formula & space group & system & functional & remark & result & experimental value \\
\hline
Pd3S4 & Fd-3m & neutral Pd interstitial, 56-atom cell & r²SCAN+rVV10 & - & DOS near E_F (about ±0.4 eV) 0.407 states/eV per atom & - \\
Zr2CoGe & P21/m & (001) surface, 20.6 Å film & r²SCAN+rVV10 & - & E_vac − E_F 2.94 eV & - \\
Cu1 Ge2 La2 Ni1 & P-6m2 & (11-20) slab, 4.2-Å-thick slab & r2SCAN & - & average distance from each atom to its closest neighbor 2.481 Å; slab thickness between the outermost nuclei 2.432 Å; minimum distance between any two atoms 2.326 Å & - \\
RhPt3Pd3 & R-3 & - & r2SCAN & - & DOS near E_F (about ±0.4 eV) 1.554 states/eV per atom & - \\
Al1 Ga1 Hg1 Se2 Te2 & P1 & - & vdW-DF3-opt1 & doubtful: it includes the strain energy of another functional's geometry & energy of mixing ΔE_mix (reference states: HgGa2Te2Se2 and HgAl2Te2Se2, both in space group P1) 3.199 meV per atom & - \\
Pt2 Rh1 Y1 & P4/mmm & Y(i)^0, 32-atom simulation cell, with respect to the elemental phases & r2SCAN & doubtful: the cell, or its vacuum, may be too small for this result & formation energy 1.98 eV & - \\
Mg1 Se1 Si1 Te3 Tl2 & Cm & - & PBEsol & - & formation energy -0.42 eV per atom & - \\
Mn1 Rb1 Se2 & I-4m2 & (100) slab, 5.9-Å-thick slab & PBEsol+SOC & - & E_vac − E_F 3.64 eV & - \\
Fe1 Na1 O8 Se2 & C2/m & Cl(O) (site 3 of 3), substituted fraction x = 1/24 & r2SCAN & - & lattice constant a 8.338 Å; cell parameter along the b axis 5.591 Å; lattice constant c 7.284 Å; average distance from the dopant site to its nearest neighbor 2.206 Å; lattice volume change on a per-atom basis 5.924 % & - \\
K2UO4 & I4/mmm & (001) surface, 6.6 Å film & HSEsol & - & calculated lowest direct bandgap 4.161 eV & - \\
Ba2 Br1 C1 I1 N2 & P1 & - & HSE06 & - & volume per atom 29.6 Å³ per atom & - \\
KUO3 & Pm-3m & Ti substituting for U, 1 in 7 & r2SCAN & - & calculated largest gap near E_F 1.724 eV; calculated HOMO-LUMO energy gap ΔE_HL 0.000 eV & - \\
Co1 Ni3 Pt2 & P-3m1 & - & PBEsol & - & C13 139.9 GPa; C33 415.3 GPa; C44 98.58 GPa; largest atomic spin magnetic moment 1.884 μ_B; Voigt-Reuss-Hill Poisson ratio ν_VRH 0.295; aggregate compressional wave velocity V_P 5.312 km/s & - \\
Mg5 Mn1 S6 & C2/m & V(Mg)^0 (site 2 of 3), calculated in a cell of 36 atoms & PBEsol & - & total magnetization of the cell 13 μ_B; largest atomic spin magnetic moment 4.287 μ_B & - \\
Ir1 Ti1 & - & slab model of the (010) surface, t_film ≈ 8 Å, surface ∥ parent {110}_tet, Ni replacing the outermost Ir & HSE06 & - & DOS near E_F (about ±0.2 eV) 0.950 states/eV per atom & - \\
4H-niobium diselenide & - & Ag(Nb) (site 3 of 3), substituted fraction x = 1/12 & optPBE-vdW & - & DOS near E_F (about ±0.4 eV) 0.754 states/eV per atom & - \\
Mg1 O2 Zn1 & Pmma & Ga(Zn) (site 1 of 2), substituted fraction x = 1/8 & optB86b-vdW & - & calculated largest gap near E_F 2.277 eV; calculated HOMO-LUMO energy gap ΔE_HL 0.000 eV & Mg1 O2 Zn1 (alloy, P63mc): band gap = 4.5 eV (film) \\
S1 Se4 Sn5 & I4/mmm & (100) slab, 8.4-Å-thick slab & PBEsol & - & surface energy γ 0.29 J/m^2 & - \\
Hf2 Ir1 Ta1 & P4/mmm & - & SCAN+rVV10 & doubtful: it includes the strain energy of another functional's geometry & formation energy -0.54 eV per atom & - \\
Au1 Cu1 In4 & P4/mmm & (101) slab, 3.7-Å-thick slab & r2SCAN & - & surface energy γ 0.63 J/m^2 & - \\
Cs2RuCl6 (cesium hexachlororuthenate(IV)) & Fm-3m & (110) slab, 3.6-Å-thick slab & HSE06 & - & calculated VBM–CBM gap 1.87 eV & - \\
Cu2 Ga9 Sc3 & Immm & Cu(i)^0, calculated in a cell of 42 atoms & PBEsol & - & DOS near E_F (about ±0.4 eV) 0.330 states/eV per atom & - \\
Ag1 O4 V1 Zn1 & I-4 & (100) slab, 7.6-Å-thick slab & HSE06 & - & average distance from each atom to its closest neighbor 1.800 Å; slab thickness between the outermost nuclei 7.357 Å; minimum distance between any two atoms 1.629 Å & - \\
CrAu3 & I4/mmm & - & PBEsol & - & lattice constant a 4.070 Å; lattice constant c 15.85 Å & - \\
As1 S1 Si1 & P-1 & - & r²SCAN+D3(BJ) & - & calculated VBM–CBM gap 1.49 eV & - \\
Ti2IrPtCu2Al2 & P-4m2 & neutral Pt vacancy, 32-atom cell, from the pure elements & HSE06 & doubtful: it includes the strain energy of another functional's geometry & formation energy 4.01 eV & - \\
AgBO2 (silver metaborate) & I-42d & H(O), substituted fraction x = 1/16 & HSE06 & doubtful: it includes the strain energy of another functional's geometry & substitutional energy 3.89 eV & - \\
Hf3 N1 Si1 & Cmcm & - & optB88-vdW & - & DOS near E_F (about ±0.2 eV) 0.392 states/eV per atom & - \\
Cd3 Mg2 S5 & Imm2 & (100) slab, 8.1-Å-thick slab & LDA & - & ionization energy 6.39 eV & - \\
Al1 Cu5 Pt6 & C2/m & Co(Cu) (site 3 of 3), substituted fraction x = 1/15 & r2SCAN & - & lattice constant a 3.943 Å; cell parameter along the b axis 11.82 Å; lattice constant c 6.983 Å; mean distance between the dopant and its 12 nearest neighbours 2.674 Å; lattice volume change on a per-atom basis 0.112 % & - \\
Al4 As7 Ga4 Sb1 & Cm & - & HSE06 & - & calculated largest gap near E_F 1.374 eV; calculated HOMO-LUMO energy gap ΔE_HL 1.374 eV & - \\
Au2 Ga1 Sr1 Zn1 & I-4m2 & - & r²SCAN+D4 & - & DOS near E_F (about ±0.2 eV) 0.434 states/eV per atom & - \\